First-principles data

DFT-PBEsol gives NiRuSi$_{2}$Zr [I$\bar{4}$m2] a single-crystal elastic constant C33 of 338.8 GPa, a single-crystal elastic constant C44 of 97.15 GPa, a Poisson's ratio ν$_{H}$ in the Hill approximation of 0.285, an aggregate compressional wave velocity V$_{P}$ of 6.790 km s⁻¹, a polycrystalline transverse sound velocity of 3.721 km s⁻¹ and an elastic Debye temperature θ$_{D}$ of 508.9 K. DFT-r2SCAN gives nickel monoselenide (NiSe) [P6$_{3}$/mmc] (at the lattice parameters of NiS) a single-crystal elastic constant C33 of 265.9 GPa, a single-crystal elastic constant C44 of 47.56 GPa, a largest local spin magnetic moment μ$_{spin}$ of 0.000 Bohr magnetons, a Poisson's ratio ν$_{H}$ in the Hill approximation of 0.422, an aggregate compressional wave velocity V$_{P}$ of 5.759 km s⁻¹ and a polycrystalline transverse sound velocity of 2.114 km s⁻¹. DFT-PBEsol gives YCo2Si2 [I4/mmm] a single-crystal elastic constant C33 of 253.3 GPa, a single-crystal elastic constant C44 of 118.4 GPa, a Poisson's ratio ν$_{H}$ in the Hill approximation of 0.237, an aggregate compressional wave velocity V$_{P}$ of 6.915 km s⁻¹, a polycrystalline transverse sound velocity of 4.057 km s⁻¹ and an elastic Debye temperature θ$_{D}$ of 552.9 K. DFT-PBEsol gives CsO3Br [R3m] a single-crystal elastic constant C33 of 25.40 GPa, a single-crystal elastic constant C44 of 10.22 GPa, a Poisson's ratio ν$_{H}$ in the Hill approximation of 0.255, an aggregate compressional wave velocity V$_{P}$ of 2.702 km s⁻¹, a polycrystalline transverse sound velocity of 1.549 km s⁻¹ and an elastic Debye temperature θ$_{D}$ of 189.9 K. DFT-PBEsol predicts that zircon lutetium vanadate has a single-crystal elastic constant C33 of 317.6 GPa, a single-crystal elastic constant C44 of 46.51 GPa, a Poisson's ratio ν$_{H}$ in the Hill approximation of 0.334, an aggregate compressional wave velocity V$_{P}$ of 5.904 km s⁻¹, a polycrystalline transverse sound velocity of 2.946 km s⁻¹ and an elastic Debye temperature θ$_{D}$ of 421.9 K. PBE+D3(BJ) predicts that brucite H$_{2}$MgO$_{2}$ (6 GPa) has a single-crystal elastic constant C33 of 144.3 GPa, a single-crystal elastic constant C44 of 47.00 GPa and a Poisson's ratio ν$_{H}$ in the Hill approximation of 0.236. As measured, H2MgO2 (brucite, trigonal, P-3m1) at ambient pressure has a C33 of 46.3 GPa (single crystal, 300 K, Brillouin scattering) and a C44 of 21.7 GPa (single crystal, 300 K, Brillouin scattering). DFT-PBEsol gives CuIr [P$\bar{6}$m2] a single-crystal elastic constant C33 of 398.3 GPa, a single-crystal elastic constant C44 of 62.78 GPa, a Poisson's ratio ν$_{H}$ in the Hill approximation of 0.336, an aggregate compressional wave velocity V$_{P}$ of 4.943 km s⁻¹, a polycrystalline transverse sound velocity of 2.454 km s⁻¹ and an elastic Debye temperature θ$_{D}$ of 348.4 K. DFT-PBEsol predicts that alpha-tungsten monoboride [I4$_{1}$/amd] has a single-crystal elastic constant C33 of 607.8 GPa, a single-crystal elastic constant C44 of 240.2 GPa, a Poisson's ratio ν$_{H}$ in the Hill approximation of 0.250, an aggregate compressional wave velocity V$_{P}$ of 6.438 km s⁻¹, a polycrystalline transverse sound velocity of 3.715 km s⁻¹ and an elastic Debye temperature θ$_{D}$ of 564.8 K. Experiment gives it a Debye temperature of 391 K (calorimetric, low-temperature specific heat). DFT-PBEsol gives AlIn$_{2}$Sb$_{3}$ [I$\bar{4}$m2] a single-crystal elastic constant C33 of 65.98 GPa, a single-crystal elastic constant C44 of 29.97 GPa, a Poisson's ratio ν$_{H}$ in the Hill approximation of 0.285, a Vickers hardness (empirical model) of 3.508 GPa, an aggregate compressional wave velocity V$_{P}$ of 3.833 km s⁻¹ and a polycrystalline transverse sound velocity of 2.103 km s⁻¹. DFT-PBEsol predicts that MgSe$_{3}$Si [R$\bar{3}$] has a single-crystal elastic constant C33 of 107.1 GPa, a single-crystal elastic constant C44 of 26.56 GPa, a Poisson's ratio ν$_{H}$ in the Hill approximation of 0.296, an aggregate compressional wave velocity V$_{P}$ of 4.900 km s⁻¹, a polycrystalline transverse sound velocity of 2.636 km s⁻¹ and an elastic Debye temperature θ$_{D}$ of 317.6 K. DFT-PBEsol gives AlB$_{8}$Hf$_{3}$ [P6/mmm] a single-crystal elastic constant C33 of 431.6 GPa, a single-crystal elastic constant C44 of 211.4 GPa, a highest Gamma-point phonon wavenumber of the calculated cell of 892.6 cm-1, an E$_{mix}$ (ref. HfB$_{2}$ and AlB$_{2}$, both P6/mmm) of 55.60 meV/atom, a Poisson's ratio ν$_{H}$ in the Hill approximation of 0.167 and an aggregate compressional wave velocity V$_{P}$ of 7.483 km s⁻¹. DFT-PBEsol gives SrZn$_{5}$ [P6/mmm] a single-crystal elastic constant C33 of 143.4 GPa, a single-crystal elastic constant C44 of 48.70 GPa, a Poisson's ratio ν$_{H}$ in the Hill approximation of 0.264, an aggregate compressional wave velocity V$_{P}$ of 4.220 km s⁻¹, a polycrystalline transverse sound velocity of 2.390 km s⁻¹ and an elastic Debye temperature θ$_{D}$ of 302.8 K.